Simulation summary

MS2 gives tetragonal Ca<sub>2</sub>TeF<sub>2</sub> [No. 139] (remark: doubtful: it includes the strain energy of another functional's geometry) a formation enthalpy of -3.0 eV atom⁻¹.
HLE16 gives InGa5Al2P8 [R3m] a calculated band-gap energy of 1.7 eV.
MS2 predicts that tetragonal InAl<sub>4</sub>PSb<sub>4</sub> [No. 82] (remark: doubtful: it includes the strain energy of another functional's geometry) has a formation enthalpy of -0.3 eV atom⁻¹.
HSE06 gives tetragonal Ta-W-Ni compound Ta<sub>2</sub>WNi [No. 123] a calculated band-gap energy of 0.0 eV.
SevenNet-0 (machine-learned potential) gives tetragonal Ru-Rh-Ti compound RuRh<sub>4</sub>Ti<sub>5</sub> [No. 123] (remark: doubtful: it relaxed to a cell whose proportions differ from the given one's by over 8%) a bulk elastic modulus of 182 GPa.
r²SCAN gives orthorhombic Ti-Fe-Co-Au compound TiFe<sub>2</sub>Co<sub>2</sub>Au [No. 44] ((001) biaxial strain, ε<sub>∥</sub> = +2%, ε<sub>⊥</sub> = 0) (remark: doubtful) a density of states N(E) averaged over approximately E<sub>F</sub> ± 0.2 eV of 0.596 states/eV per atom, a DOS spin polarization near E<sub>F</sub> of -34.60 %, a maximum atom-resolved spin moment of 2.875 Bohr magnetons, an energy difference ΔE with respect to the unstrained lattice of 11.43 meV per atom and a mean in-plane normal stress in the tension-positive convention of 6.659 GPa.
GGA-PBEsol predicts that TlInCl3 [R3] has a static ε<sub>r</sub> of 14.
r²SCAN gives LiO [P42/mnm] (at 6 GPa) an average volume per atom of 9 Å³/atom. When LiO (P63/mmc) at ambient pressure is measured, the volume is 8.47 Å³/atom (diffraction).